Calculated properties

Formula & Space group & System & Functional & Remark & Result & experiment \\
\hline
h-BN & P6$_{3}$/mmc & -0.8% strain applied along the [11-20] axis & rev-vdW-DF2 & - & lowest ω$_{opt}$(Γ) (< 0 if imaginary) 34.69 1/cm & - \\
GaAs (gallium arsenide) & - & [110], [001] shear strain component = +2.25% & MACE-MPA-0 (machine-learned potential) & - & strain energy E$_{s}$ 1.710 meV atom⁻¹; σ$_{shear}$ 1.030 GPa & - \\
ScN (scandium nitride) & P6$_{3}$/mmc & initial space group P63/mmc & MACE-MPA-0 (machine-learned potential) & - & elastic Debye temperature θ$_{D}$ 658.0 K & ScN (Fm-3m): Debye temperature 721 K \\
CaCu5-type LaNi$_{5}$ & - & P = 16 GPa & DFT (LDA) & doubtful & magnetic moment per atom 0.00 μB/atom & - \\
MgGa$_{2}$P$_{2}$ (magnesium gallium phosphide) & R-3m & - & DFT (LDA) & - & calculated band-gap energy 0.00 eV & - \\
Ba$_{2}$InVO$_{6}$ (barium indium vanadium oxide) & P4/mmm & - & PET-OMAD-S (machine-learned potential) & - & bulk modulus 139 GPa & - \\
wurtzite InSb & P63mc & +1.6% uniaxial strain along [1-100], other dimensions held & DFT (PBE) & - & strain energy E$_{s}$ 1.237 meV atom⁻¹; σ$_{uniaxial}$ (tensile > 0) 1.013 GPa & - \\
Hg3CdS2Te2 & P4/mmm & on the lattice of Pb3CdS2Te2 & DFT (PBE) & - & average distance from each atom to its closest neighbor 2.910 Å; average of the 6 shortest interatomic distances from the Hg site 3.163 Å & - \\
Mn3Cd3O8 & C2/m & +1.5% uniaxial strain along [010] & DFT (LDA) & - & magnetic moment per atom 0.78 μB/atom & - \\
In2NSb & P3m1 & - & DFT (r2SCAN) & - & average volume per atom 24.0 Å³ per atom & - \\
orthorhombic NiGe & Pnma & - & DFT (PBE) & - & average volume per atom 13.7 Å³ per atom & volume 13.40 Å³/atom (diffraction) \\
beta-Cu2P2O7 & C2/m & +1% biaxial strain in the (100) plane, other dimensions held & PBE+U+D3(BJ) & not the ground state & largest on-site spin moment 0.762 Bohr magnetons & - \\